DFT results

Formula & Space group & System & Theory & Remark & Result & observed \\
\hline
divanadium hydride & C222, no. 21 & keeping the Ta$_2$H lattice & DFT-PBEsol & - & D(E) averaged from about 0.2 eV below to about 0.2 eV above E$_F$ 0.904 states/eV per atom; average electron speed at the Fermi level 2.430 10⁵ m/s; unscreened plasma energy averaged over polarisation directions 3.758 eV; orientation-averaged ρλ product 10.66 10⁻¹⁶ Ω m² & - \\
LaIr2P2 & I4/mmm & at 6 GPa & DFT (r2SCAN) & - & D(E) averaged from about 0.2 eV below to about 0.2 eV above E$_F$ 0.487 states/eV per atom & - \\
Ni-Au-In compound Ni$_2$AuIn & P4/mmm, no. 123 & - & DFT-PBEsol & - & average volume per atom 14.1 A^3/atom & - \\
TeS2 & R-3m & -3% biaxial strain in the (0001) plane, other dimensions held & DFT (LDA) & without LO-TO splitting & top zone-centre optical mode 319 cm-1 & - \\
V-W-Rh-Pt compound VWRhPt & Pmmm, no. 47 & - & MACE-MPA-0 (machine-learned potential) & without LO-TO splitting & top zone-centre optical mode 204 cm-1 & - \\
Ag3AsSe4 & P-43m & -1.6% biaxial strain in the (111) plane & PET-OMAD-S (machine-learned potential) & without LO-TO splitting & top zone-centre optical mode 234 cm-1 & - \\
Mg6ZrTe8 & Fm-3m & - & DFT-PBEsol & without LO-TO splitting & top zone-centre optical mode 273 cm-1 & - \\
Li7O2I3 & I4/mmm & - & MACE-MPA-0 (machine-learned potential) & - & G$_{VRH}$ 8.52 GPa; VRH Young's modulus 20.33 GPa; single-crystal elastic constant C11 46.69 GPa; single-crystal elastic constant C12 8.00 GPa; single-crystal elastic constant C13 1.51 GPa; single-crystal elastic constant C33 10.44 GPa & - \\
ordered AlP$_{0.25}$As$_{0.25}$Sb$_{0.5}$ & I$\bar{4}$, no. 82 & - & DFT-PBEsol & - & single-crystal elastic constant C13 49.61 GPa; single-crystal elastic constant C33 96.05 GPa; single-crystal elastic constant C44 45.30 GPa; Poisson's ratio (Voigt–Reuss–Hill average) 0.273; empirically estimated Vickers hardness 5.270 GPa; longitudinal sound velocity v$_l$ (polycrystalline) 5.434 km s⁻¹ & - \\
InAu$_2$Sb (indium gold antimonide) & Pm, no. 6 & uniaxial strain ε = +0.75% along [010] & hybrid DFT (HSE06) & doubtful: it relaxed to a cell whose proportions differ from the given one's by over 8% & calculated VBM–CBM gap 0.00 eV & - \\
KHgBiF$_6$ (potassium mercury bismuth fluoride) & P$\bar{6}$, no. 174 & - & G0W0+BSE & - & lowest direct exciton binding energy 1.792 eV; lowest bright exciton energy 5.453 eV; n at 589 nm including e–h interaction 1.744 & - \\
MnCo4Ga3 & R-3m & -3.6% biaxial strain in the (0001) plane & r2SCAN+rVV10 & - & magnetization M 0.67 μB/atom & - \\
Ti$_4$AlGeN$_2$ & P$\bar{6}$m2, no. 187 & - & r2SCAN+D3(BJ)-ATM & - & D(E) averaged from about 0.2 eV below to about 0.2 eV above E$_F$ 0.424 states/eV per atom & - \\
lithium peroxide & P$\bar{6}$m2, no. 187 & at a pressure of 8 GPa & DFT-PBEsol & - & average volume per atom 7.5 A^3/atom & LiO (P63/mmc) at ambient pressure: volume 8.47 Å³/atom (diffraction) \\
Cs$_2$AuAs (cesium gold arsenide) & Cmcm, no. 63 & +1.5% biaxial strain in (001), no Poisson relaxation & DFT-PBEsol & - & energy difference ΔE with respect to the unstrained lattice 2.275 meV per atom; ⟨σ$_∥$⟩ (tension positive) 0.661 GPa & - \\
Ti$_3$VAl$_2$N$_2$ (titanium vanadium aluminum nitride) & P3m1, no. 156 & - & DFT-PBEsol & without LO-TO splitting & top zone-centre optical mode 628 cm-1 & - \\